orthorhombic Pb2HfSnO6 (space group Imm2) | r²SCAN | ΔH_f: -2.1 eV per atom
trigonal GaAl2P2As (space group P3m1) | MVS | theoretical electronic band gap: 2.0 eV
tetragonal Zr4TiZn (space group P4/mmm) | LDA | lowest optical phonon frequency at Γ (imaginary shown as negative): 54.68 cm-1
ZrTi2AgN (space group P4/mmm), +2% uniaxial strain along [110] | r²SCAN+D3(BJ)+SOC | theoretical electronic band gap: 0.0 eV
GaP (space group I4mm) | OFR2 | volume: 18 Å³ per atom; vs measured: GaP (F-43m): volume = 20.24 Å³/atom (diffraction)
rhombohedral CoPtF6 (space group R-3), (10-10)-plane biaxial strain: -0.8% | HSE | lowest optical phonon frequency at Γ (imaginary shown as negative): 129.4 cm-1
cubic SrF2 (space group Fm-3m) | AFQMC | energy of cohesion: 5.374 eV per atom; vs measured: cohesive energy = 5.3 eV per atom
cubic SiN2 (space group Pa-3) | LDA | static dielectric constant ε_0: 11
In2GaAlAs4 (space group I-42m) | LDA | volume: 25 Å³ per atom
orthorhombic CuAuIn (space group Imma) | GGA-PBEsol (remark: without LO-TO splitting) | ω_max(Γ): 228 cm-1
R-phase BiFeO3, -1.5% strain along [0001], no Poisson relaxation | GGA-PBEsol | lowest optical phonon frequency at Γ (imaginary shown as negative): 92.93 cm-1
sphalerite-type CdTe, +0.8% uniaxial strain parallel to [110] | PBEsol+D3 | strain energy per atom: 0.216 meV per atom | σ_uniaxial (tensile > 0): 0.270 GPa
trigonal MgCdMn4Te6 (space group P3m1), fixed MgCdZn4Te6 cell | optB88-vdW | theoretical electronic band gap: 0.0 eV
SnHgS2 (space group R3m) | PET-MAD-S 1.6 (machine-learned potential) (remark: without LO-TO splitting) | ω_max(Γ): 299 cm-1
orthorhombic KTaO3 (space group Cmmm) | HSE | theoretical electronic band gap: 3.6 eV; vs measured: KTaO3 (perovskite): band gap = 3.5 eV (indirect)
monoclinic Cs4Cu4Te3Se (space group Cm) | GW (G0W0@PBEsol) | theoretical electronic band gap: 2.4 eV
tetragonal FeIr2Al3 (space group P4/mmm) | BEEF-vdW (remark: without LO-TO splitting) | ω_max(Γ): 411 cm-1
Cs3TeO3F3 (space group R3) | GGA-PBEsol (remark: without LO-TO splitting) | ω_max(Γ): 742 cm-1
rhombohedral RuAgBi2O6 (space group R3) | SevenNet-l3i5 (machine-learned potential) | stiffness matrix element C44: 22.47 GPa | Poisson's ratio from the Hill-averaged bulk and shear moduli: 0.378 | isotropic aggregate V_P: 3.266 km/s | shear sound speed (polycrystalline): 1.445 km/s | θ_D^el: 197.9 K
Na3LuBr6 (space group R3) | PET-MAD-S 1.6+D3(BJ) (machine-learned potential) (remark: without LO-TO splitting) | ω_max(Γ): 175 cm-1
orthorhombic TiTa2C2 (space group Immm) | RPA@r²SCAN | ΔH_f: -0.7 eV per atom
monoclinic Ti2SiGe (space group P2/m) | PET-OMAD-S (machine-learned potential) | incompressibility: 126 GPa
hexagonal Hf2S (space group P63/mmc), ε_biax = +1.5% in the (0001) plane, all other strains zero | rSCAN | average DOS within approximately ±0.2 eV of the Fermi level: 0.398 states/eV per atom | strain energy per atom: 7.180 meV per atom | average of the two in-plane principal stresses (tension taken as positive): 4.343 GPa
hexagonal InGaAlAs3 (space group P63mc) | RS-DDH | theoretical electronic band gap: 0.8 eV
triclinic Ta4Nb (space group P-1) | GGA-PBEsol | volume: 18 Å³ per atom
monoclinic SO2 (space group P21), at a pressure of 1.5 GPa | vdW-DF-C09 | theoretical electronic band gap: 1.3 eV
tetragonal GeNb2GaSb2 (space group P-4m2) | PET-OMat-S (machine-learned potential) | highest Γ-point phonon frequency of the simulation cell: 234.4 cm-1
orthorhombic InAl2PAs2 (space group Imm2), at a pressure of 4 GPa | TPSSh | theoretical electronic band gap: 2.0 eV
orthorhombic Ca2CuO3 (space group Immm), fixed Sr2CuO3 cell | PBEsol+DMFT | long-time d-shell moment in the paramagnet (maximum over sites): 0.790 μB | largest instantaneous d-electron local moment: 0.922 μB
tetragonal CaLuZn (space group I4mm) | GGA-PBEsol | lowest optical phonon frequency at Γ (imaginary shown as negative): 113.0 cm-1 | phonon contribution to the basal-plane electrical resistivity at room temperature: 46.47 micro-ohm cm | c-axis ρ_e-ph at room temperature: 47.65 micro-ohm cm | dimensionless electron–phonon coupling λ_el-ph: 0.351 | conduction-electron mean free path at room temperature: 4.106 nm
hexagonal Ti4AuZnC2 (space group P-6m2) | GGA-PBEsol | incompressibility: 152 GPa
tetragonal MgZnO2 (space group P-4m2), (001)-plane biaxial strain: -4.5% | GGA-PBEsol | volume: 11 Å³ per atom